Simulation summary

1. caesium bismuth bromide (space group P-3m1), +1.5% uniaxial deformation along [1-100]: DFT-PBEsol (remark: without LO-TO splitting) highest phonon wavenumber at q = 0 (without LO–TO splitting) 187 1/cm [experiment: unstrained Cs3Bi2Br9 (vacancy-ordered layered perovskite, P-3m1): highest zone-centre phonon 190 cm⁻¹ (300 K, Raman spectroscopy)]
2. calcium lead titanium sulfide CaPbTi2S6 (space group P4/mmm): PET-OMat-S (machine-learned potential) (remark: without LO-TO splitting) highest phonon wavenumber at q = 0 (without LO–TO splitting) 394 1/cm
3. PtSe2, sheet: SevenNet-0 (machine-learned potential) (remark: without LO-TO splitting) highest phonon wavenumber at q = 0 (without LO–TO splitting) 169 1/cm
4. SnS (space group Pnma), -2.4% biaxial strain in the (010) plane: DFT-PBEsol (remark: without LO-TO splitting) highest phonon wavenumber at q = 0 (without LO–TO splitting) 284 1/cm
5. potassium magnesium scandium nitride KMgScN2 (space group P-4m2), +0.8% uniaxial deformation along [001]: PET-OMAD-S+D3(BJ) (machine-learned potential) (remark: without LO-TO splitting) highest phonon wavenumber at q = 0 (without LO–TO splitting) 527 1/cm
6. zinc-blende SiGe (space group F-43m): DFT-PBEsol (remark: without LO-TO splitting) highest phonon wavenumber at q = 0 (without LO–TO splitting) 405 1/cm [experiment: Si0.5Ge0.5 (diamond-type random alloy, Fd-3m): highest zone-centre phonon 490 cm⁻¹ (film, 300 K, Raman scattering)]
7. CdZn2S2Se (space group I-4m2), +2% axial strain along [100] at fixed cross-section: DFT-PBEsol (remark: without LO-TO splitting) highest phonon wavenumber at q = 0 (without LO–TO splitting) 298 1/cm
8. zirconium cobalt hydride ZrCo2H4 (space group I41/a): MACE-MPA-0 (machine-learned potential) (remark: without LO-TO splitting) highest phonon wavenumber at q = 0 (without LO–TO splitting) 1429 1/cm